First-principles data

Formula, Space group, Theory, Result, measured
orthorhombic Fe2CuAl, Pmmm, DFT (PBEsol), energy of formation -0.08 eV per atom, -
orthorhombic CrSBr, Pmmn, rSCAN, computed band gap 0.92 eV, "band gap 1.54 eV (FeOCl-type layered, scanning tunnelling spectroscopy)"